{"compound": "AgCuBr2 (11-20)", "space_group": "P3m1", "system": "4.2 Å thick film", "method": "PBE", "surface formation energy [J/m2]": 0.04}
{"compound": "K2CaC2O6", "space_group": "R-3m", "system": "Ba substituting for K, 1 in 8", "method": "PBE", "remark": "doubtful", "net magnetic moment of the simulation cell (spin only) [μ_B]": 0.250, "maximum local spin moment [μ_B]": 0.013}
{"compound": "Bi3Sb", "space_group": "Fm-3m", "method": "revPBE", "computed E_gap [eV]": 0.00}
{"compound": "ZnPS3", "space_group": "C2/m", "system": "nanosheet, thickness 1 layer", "method": "PBE+D3(BJ)", "reciprocal of the direction-averaged inverse hole effective mass [mₑ]": 0.478}
{"compound": "MgSn2Br6", "space_group": "P-31m", "method": "PET-OMAD-S (machine-learned potential)", "enthalpy of formation [eV atom⁻¹]": -1.07}
{"compound": "Sn5SiGe6", "space_group": "P31m", "system": "neutral Sn vacancy defect (site 1 of 2), 36-atom supercell, referenced to the pure elements", "method": "PBE+rVV10L", "remark": "doubtful: it includes the strain energy of another functional's geometry", "ΔE_f [eV]": 1.75}
{"compound": "Ti2GaAs3", "space_group": "P-6m2", "method": "PET-OMAD-S (machine-learned potential)", "lowest zone-center optical phonon frequency (negative if imaginary) [1/cm]": 87.25}
{"compound": "Pb2HfTiO6", "space_group": "Amm2", "method": "B3LYP", "computed E_gap [eV]": 3.87}
{"compound": "Ta4VC5", "space_group": "Immm", "system": "(010) surface, 8.8 Å film", "method": "PBE", "work function [eV]": 3.79}
{"compound": "Cu2O", "space_group": "Pn-3m", "system": "(111) surface, 5.0 Å film", "method": "vdW-DF-C09", "remark": "doubtful: it includes the strain energy of another functional's geometry", "surface formation energy [J/m2]": 1.25}
{"compound": "WC-type MoC", "method": "PBEsol", "lattice parameter a [Å]": 2.889, "cell length c [Å]": 2.805, "D_calc [g/cm³]": 8.841, "average nearest-neighbor distance ⟨d_NN⟩ [Å]": 2.179, "shortest interatomic contact [Å]": 2.179, "measured": "a = 2.898, c = 2.809 Å (WC type, 298 K), density = 8.65 g/cm³ (γ, hexagonal)"}
{"compound": "anatase-type ZrO2 (110)", "system": "4.2 Å thick film", "method": "HSE06@PBE", "ionization potential [eV]": 6.52}
{"compound": "periclase (MgO)", "method": "vdW-DF-cx", "V/N [Å3/atom]": 9.7, "measured": "volume = 9.28 Å³/atom (77 K, diffraction)"}
{"compound": "monoclinic CoGe (100)", "system": "5.7 Å thick film", "method": "LDA", "work function [eV]": 4.28}
{"compound": "La2Ni2I", "space_group": "P-6m2", "method": "PBEsol", "V/N [Å3/atom]": 24.8}
{"compound": "AlB2-type CaGa2", "method": "PBE", "density of states within about 0.2 eV of the Fermi energy [states/eV per atom]": 0.488, "average Fermi velocity [10⁵ m/s]": 5.731}